Simulation summary

| crystal | space group | system | theory | remark | calculated band gap [eV] | measured |
|---|---|---|---|---|---|---|
| ordered Si0.5Sn0.5 | P63mc, hexagonal | - | PBE0 | - | 1.49 | - |
| cubic lanthanum aluminate | Pm-3m, cubic | +3% uniaxial strain along [110], other dimensions held | PBE+D3 | - | 3.22 | unstrained LaAlO3 (perovskite): band gap = 5.6 eV (d-state bandgap) |
| HgSnCO | R3m | - | HSEsol | - | 0.23 | - |
| 2H-aluminum phosphide | - | - | WC | - | 1.84 | AlP (F-43m): band gap = 2.45 eV (300 K, indirect) |
| PtFe | Pm-3m, cubic | on the lattice of CoFe | RPBE | - | 0.00 | unstrained PtFe (P4/mmm): band gap = 0 eV (metallic, no gap) |
| Ti3MoSi4 | Pm | +2% uniaxial strain along [010] | PBE | - | 0.00 | - |
| ordered Sn0.5Ge0.5Se2 | - | 2D sheet | PBE | - | 0.26 | - |
| MgCaCl4 | - | 2D sheet | PBE | - | 5.60 | - |
| mercury telluride | P3221, trigonal | +2% biaxial strain in the (0001) plane | GW (G0W0@PBEsol) | - | 1.29 | unstrained HgTe (F-43m): band gap = 0 eV (a semimetal, at an unstated temperature) |
| ordered Al0.25In0.75N | Cm, monoclinic | -2.25% biaxial strain in the (010) plane | PBEsol | - | 0.57 | - |
| Zr5S7Se3 | P3m1 | - | r2SCAN+D3(BJ) | - | 0.28 | - |
| hexagonal boron nitride | - | +2.4% biaxial strain in the (0001) plane | GW (G0W0@PBE) | - | 4.79 | unstrained BN (hexagonal, P63/mmc): band gap = 5.8 eV (direct) |
| Ce2ZrS6 | P-3m1, trigonal | - | HSE06 | doubtful: the step to a band edge, which was taken from another method's bands, may not hold here | 0.90 | - |
| Hg3SSeTe | P3m1, trigonal | +0.8% biaxial strain in the (0001) plane | PBE+D3(BJ) | - | 0.00 | - |
| YCu4Al8 | I4/mmm, tetragonal | - | revTPSS | - | 0.00 | - |
| strontium titanate | P4mm, tetragonal | - | GW (G0W0@LDA) | - | 3.45 | SrTiO3 (cubic perovskite, Pm-3m): band gap = 3.2 eV |
| Cd3Hg2S2Te3 | Cm, monoclinic | +3% biaxial strain in the (001) plane | PBE+D3(BJ) | - | 0.00 | - |
| Ni3Au | Imm2, orthorhombic | +1% biaxial strain in the (010) plane | LDA | - | 0.00 | - |
| BaFe2HfO6 | R3 | - | PBE | - | 1.08 | - |
| Ge2C | P3m1, trigonal | - | PBEsol | - | 0.00 | - |
| Al3P2As | P3m1, trigonal | - | LDA (VWN) | - | 1.22 | - |
| Ge4Se3S | Pm | - | PBE0@PBE | - | 1.94 | GeS0.25Se0.75 (alloy, Pnma): band gap = 1.27 eV (nanostructure, diffuse reflectance) |
| H2HgSiO4 | Pm, monoclinic | - | PBEsol | - | 0.85 | - |
| ordered CdSe0.8Te0.2 | I-4m2, tetragonal | - | PBEsol0 | - | 1.77 | CdSe0.8Te0.2 (alloy, P63mc): band gap = 1.56 eV (film, optical absorption) |